Simulation summary

Tl2ScMoF6 in Fm-3m was studied in r2SCAN+U (remark: the magnetic order is undecided), where its net magnetic moment μ equals 0.0 Bohr magnetons per atom.
the Pt-Zn-Al compound Pt2ZnAl in #123 was studied in r²SCAN, where its mass per unit volume equals 14.09 g/cm^3, its energy of cohesion equals 4.94 eV per atom and its Fermi-level density of states equals 0.21 per eV per atom.
RuC3O3I2 in C2/m was studied in r2SCAN+rVV10, where its calculated bandgap energy equals 2.0 eV.
Within r²SCAN, potassium thorium fluoride (K5Th2F13) in #38 is found to have a formation energy of -3.8 eV per atom.
the Na-Au-Sn compound NaAu2Sn in #194 was studied in r²SCAN, where its formation energy equals -0.3 eV per atom.
LiMgPdSn-type MnFeCoSi was studied in r2SCAN+rVV10, where its mass per unit volume equals 7.69 g/cm^3, its energy above the lowest-energy combination of other phases equals 61 meV atom⁻¹, its energy of cohesion equals 4.88 eV per atom and its Fermi-level density of states equals 0.30 per eV per atom.
Mn2O3 in R-3 (transition: Néel) was studied in PBE force theorem, where its θ_CW (magnetic force theorem) equals -811 K. As measured, Mn2O3 (phase not stated) has a Curie-Weiss temperature of -188 K.
Within GGA-PBE, the Li-Rh-Zn-Pb compound Li4Rh2ZnPb in #122 is found to have a mass per unit volume of 7.00 g/cm^3, an energy above the lowest-energy combination of other phases of 5 meV atom⁻¹, an energy of cohesion of 3.04 eV per atom and a Fermi-level density of states of 0.36 per eV per atom.
the K-Ag-Bi compound K2AgBi in #63 was studied in HSE06 with spin-orbit coupling, where its difference between the direct and fundamental band gaps (HSE06+SOC) equals 0.16 eV and its HSE06 band gap reduction due to spin-orbit coupling equals 0.25 eV.
FeO(OH)2 in #1 was studied in r2SCAN+U, where its net magnetic moment μ equals 0.0 Bohr magnetons per atom.
Within HSE, BiCdO2I in P21/m is found to have a calculated E_g^dir of 3.43 eV. In experiments on BiCdO2I (alloy, I4/mmm), the band gap is 2.52 eV (nanostructure, optical absorption edge).
Within GGA-PBEsol, zirconium copper phosphide (Zr2CuP) in #11 is found to have a mass per unit volume of 6.92 g/cm^3 and a Fermi-level density of states of 0.75 per eV per atom.